Compound; Space group; Case; experimental value; Theory; Calculated band-gap energy [eV]
ilmenite cadmium titanate; -; -; CdTiO3 (R-3): band gap 4.0 eV (film, 151.04 nm, UV-Vis transmission); revPBE; 3.14
HfTiSi2; -; (100)-cut slab, thickness ≈ 7 Å, indices referred to the ordered cell, Ta substituted for the outermost Ti; -; HSE; 0.00
ZrTi2VSi4; Pmmm; -; -; MS2; 0.00
beta-TaNO (010); -; 7.6 Å thin film; bulk TaNO (P21/c): band gap 2.5 eV; HSE06@PBE; 1.80
NaAgH2F4 (010); C2/m; 7.0 Å thin film; -; HSEsol; 4.72
WMoSe4; C2/m; 2D sheet, 1-layer; Mo0.5W0.5Se2 (monolayer, P63/mmc): optical gap 1.65 eV (monolayer, 12 K, photoluminescence); PBE+D3(BJ); 1.52
1T-tantalum disulfide; P-3m1; -; -; SCAN; 0.00
Al2Cu; Pmmm; -; Al2Cu (Al2Cu type, I4/mcm): band gap 0 eV (a metal, no gap); AM05; 0.00